Computed values

crystal  space group  theory  remark  result  measured
Cs2RbIrO6  Fm-3m, No. 225  HSEsol  -  calculated minimum vertical band gap 1.402 eV  -
B1 indium nitride  -  SevenNet-l3i5 (machine-learned potential)  without LO-TO splitting  highest-frequency Γ mode without LO–TO splitting 263 1/cm  InN (F-43m): highest zone-centre phonon = 457 cm⁻¹ (film, Raman scattering)
In5B2N5P2  R3m, No. 160  r2SCAN+rVV10  doubtful: the result may have an error that comes from the set-up or the analysis  mean first-shell distance ⟨R⟩ for the In site 2.413 Å  -
Na2InAlSe4  I-4  GGA-PBEsol  -  incompressibility 26 GPa  -
Ba2Al3FeO8  P3  revTPSS  -  highest spin magnetic moment among all atomic sites 3.877 μB  -
PbSnCd2Se4  R3m, No. 160  r²SCAN  -  calculated minimum vertical band gap 0.671 eV  -
In2Sc3GaN6  Pm, No. 6  WC  -  harmonic average of the effective mass of holes over crystal directions 0.470 m_e  -
AuGaCl4  I-4, No. 82  r2SCANh  -  calculated minimum vertical band gap 3.484 eV  -